Calculated properties

Crystal & Symmetry & Case & Theory & Remark & Result & observed \\
\hline
PtSSe & - & sheet & DFT-PBE & doubtful & electron affinity 4.88 eV & - \\
orthorhombic GeTiO$_4$ & Cmmm, #65 & on the lattice of GeSiO4 & mBJ & - & calculated band gap 2.82 eV & - \\
monoclinic FeCoP$_2$O$_8$ & P2$_1$/m, #11 & - & PBE+U & - & largest spin moment on one atom 4.330 μB & - \\
SnMgTe2 & R-3m & at 3 GPa & r2SCAN+D3(BJ) & - & calculated band gap 0.00 eV & - \\
ε-manganese & - & - & MACE-MPA-0 (machine-learned potential) & - & volume 11.0 Å³/atom & Mn (I-43m): volume = 12.21 Å³/atom (298 K, diffraction) \\
orthorhombic HfSnO$_4$ & Cmmm, #65 & +2% uniaxial strain along [010] & rSCAN & - & hole mass (harmonic mean over directions) 1.729 m_e & - \\
orthorhombic LiLaPbP$_2$ & Pmmm, #47 & - & LDA (VWN) & - & density of states within about 0.2 eV of the Fermi level 0.290 states/eV per atom & - \\
tetragonal lanthanum tantalate & I$\bar{4}$m2, #119 & -0.5% uniaxial strain along [110] & DFT-PBEsol & - & lattice constant a 4.016 Å; lattice constant c 11.91 Å; density 6.638 g/cm³; mean distance to the nearest neighbour 2.034 Å; shortest distance from O to its first shell of neighbours 1.972 Å; longest distance from O to its first shell of neighbours 2.021 Å & - \\
NbMo2CrN4 & P2/m & - & DFT-PBE & - & volume 9.8 Å³/atom & - \\
tetragonal BaCaGe$_2$O$_6$ & P4/mmm, #123 & - & rigid-ion Morse (force field) & - & volume 11.3 Å³/atom & - \\
hexagonal-diamond germanium & - & - & GFN1-xTB (tight binding) & - & shear modulus (Hill average) 30.99 GPa; Young's modulus (Hill average) 80.99 GPa; elastic constant C11 114.8 GPa; elastic constant C12 54.82 GPa; elastic constant C13 40.29 GPa; elastic constant C33 128.2 GPa & Ge (Fd-3m): Young's modulus = 128 GPa; Ge (diamond cubic, Fd-3m): shear modulus = 52 GPa (300 K, square root of c44(c11-c12)/2 from single-crystal constants) \\
monoclinic ordered In$_{0.75}$Al$_{0.25}$N & C2/m, #12 & +1% uniaxial strain along [001] & DFT-PBEsol & - & calculated band gap 0.63 eV & - \\
Ga4TeSe2S & P3m1 & - & PBE+D3(BJ) & - & bulk modulus 30 GPa & - \\
In4SbAs3 & P-43m & +1% biaxial strain in the (001) plane & HSEsol & doubtful: the step to a band edge, which was taken from another method's bands, may not hold here & calculated band gap 0.00 eV & - \\
monoclinic Y$_2$GeSiO$_7$ & Cm, #8 & - & GW (G₀W₀@PBE) & - & calculated smallest direct gap 6.684 eV & - \\
hexagonal Ba$_3$BPO$_7$ & P6$_3$mc, #186 & - & DFT-PBE & - & volume 16.6 Å³/atom & - \\